Si6Ge5Sn (P3m1, no. 156) by MACE-MPA-0 (machine-learned potential) (remark: without LO-TO splitting) => top optical phonon 410 cm⁻¹
MoPt intermetallic (P-6m2, no. 187), biaxial ε∥ = -2%, (0001) plane by PET-OMat-S (machine-learned potential) (remark: without LO-TO splitting) => top optical phonon 201 cm⁻¹
SnGeSi2O8 (C2, no. 5) by MACE-MPA-0 (machine-learned potential) (remark: without LO-TO splitting) => top optical phonon 1042 cm⁻¹
zirconium titanium cobalt phosphide ZrTiCo2P2 (P-4m2, no. 115) by PBEsol (remark: without LO-TO splitting) => top optical phonon 391 cm⁻¹
ScAl3C3 (P-6m2) by PET-OMat-S (machine-learned potential) (remark: without LO-TO splitting) => top optical phonon 705 cm⁻¹
half-Heusler HfNiSi by SCAN (remark: without LO-TO splitting) => top optical phonon 309 cm⁻¹
W4Mo3 (C2/m) by PET-OMat-S (machine-learned potential) (remark: without LO-TO splitting) => top optical phonon 241 cm⁻¹
WMo2 intermetallic (P-3m1, no. 164), uniaxial strain ε = +2.4% along [0001] by EAM (force field) (remark: without LO-TO splitting) => top optical phonon 255 cm⁻¹
sphalerite-type cadmium telluride by Stillinger-Weber (force field) (remark: without LO-TO splitting) => top optical phonon 170 cm⁻¹ [measured: highest zone-centre phonon = 141 cm⁻¹ (Raman scattering)]
Mg3Hg3S4Se2 (Cm, no. 8) by SevenNet-l3i5 (machine-learned potential) (remark: without LO-TO splitting) => top optical phonon 347 cm⁻¹
lithium lead niobium oxide Li2PbNb2O7 (I4/mmm, no. 139) by MACE-MPA-0 (machine-learned potential) (remark: without LO-TO splitting) => top optical phonon 762 cm⁻¹
yttrium lutetium aluminum oxide YLuAl2O6 (P-3m1, no. 164) by MACE-MPA-0+D3(BJ) (machine-learned potential) (remark: without LO-TO splitting) => top optical phonon 839 cm⁻¹
barium zirconium titanium oxide Ba2ZrTiO6 (Fm-3m, no. 225), biaxial ε∥ = +1%, (001) plane by PBEsol (remark: without LO-TO splitting) => top optical phonon 764 cm⁻¹
GeSi3 (P2/m, no. 10), uniaxial strain ε = -1% along [100] by GFN1-xTB (tight binding) (remark: without LO-TO splitting) => top optical phonon 445 cm⁻¹ [measured: Si0.75Ge0.25 (diamond-type random alloy, Fd-3m): highest zone-centre phonon = 502 cm⁻¹ (film, 300 K, Raman scattering)]
MoSSe, atomically thin sheet, under an in-plane biaxial strain of +1.2% by Stillinger-Weber (force field) (remark: without LO-TO splitting) => top optical phonon 488 cm⁻¹
MgO (magnesium oxide) (P63mc, no. 186) by PBE (remark: without LO-TO splitting) => top optical phonon 637 cm⁻¹ [measured: MgO (rocksalt, Fm-3m): highest zone-centre phonon = 396 cm⁻¹ (single crystal, 300 K, infrared spectroscopic ellipsometry)]
gallium aluminum antimonide GaAlSb2 (P-4m2, no. 115), biaxial ε∥ = -2%, (001) plane by PET-OMAD-S (machine-learned potential) (remark: without LO-TO splitting) => top optical phonon 330 cm⁻¹
Ga3Sn intermetallic (Cm, no. 8) by MACE-MPA-0 (machine-learned potential) (remark: without LO-TO splitting) => top optical phonon 185 cm⁻¹
Pb2CdTe3 (P-3m1) by MACE-MPA-0 (machine-learned potential) (remark: without LO-TO splitting) => top optical phonon 125 cm⁻¹
zinc-blende SiGe by PBEsol (remark: without LO-TO splitting) => top optical phonon 407 cm⁻¹ [measured: Si0.5Ge0.5 (diamond-type random alloy, Fd-3m): highest zone-centre phonon = 490 cm⁻¹ (film, 300 K, Raman scattering)]
wurtzite cadmium oxide (P63mc, no. 186) by PET-OMAD-S (machine-learned potential) (remark: without LO-TO splitting) => top optical phonon 419 cm⁻¹ [measured: CdO (rocksalt, Fm-3m): highest zone-centre phonon = 262 cm⁻¹ (infrared measurements)]
wurtzite indium phosphide, +4.5% strain along [0001], no Poisson relaxation by r²SCAN (remark: without LO-TO splitting) => top optical phonon 303 cm⁻¹ [measured: InP (F-43m): highest zone-centre phonon = 304 cm⁻¹ (at room temperature, by Raman scattering, on a single crystal)]
WS3 (P4/nmm) by PBEsol (remark: without LO-TO splitting) => top optical phonon 535 cm⁻¹
manganese cobalt aluminum silicide MnCoAlSi (F-43m, no. 216) by optB88-vdW (remark: without LO-TO splitting) => top optical phonon 359 cm⁻¹
GaAlBN3 (P3m1, no. 156), pressurized to 2.5 GPa by PET-MAD-S 1.6 (machine-learned potential) (remark: without LO-TO splitting) => top optical phonon 1123 cm⁻¹
ZnHgSTe (Pmm2, no. 25) by r²SCAN (remark: without LO-TO splitting) => top optical phonon 239 cm⁻¹
Sn2Ge3Si3 (P3m1), at 2 GPa by LDA (remark: without LO-TO splitting) => top optical phonon 433 cm⁻¹
K2ClBr (R-3m, no. 166), biaxial ε∥ = -3%, (0001) plane by vdW-DF2 (remark: without LO-TO splitting) => top optical phonon 160 cm⁻¹
VSe2, sheet by PBE (remark: without LO-TO splitting) => top optical phonon 339 cm⁻¹
AgYSTe (R3m, no. 160) by SevenNet-l3i5 (machine-learned potential) (remark: without LO-TO splitting) => top optical phonon 202 cm⁻¹
Ge2STe (Pm, no. 6), [001], [010] shear strain component = +1.5% by PBEsol (remark: without LO-TO splitting) => top optical phonon 243 cm⁻¹
gallium ruthenium carbide GaRu3C (Pm-3m, no. 221) by PET-OMat-S (machine-learned potential) (remark: without LO-TO splitting) => top optical phonon 520 cm⁻¹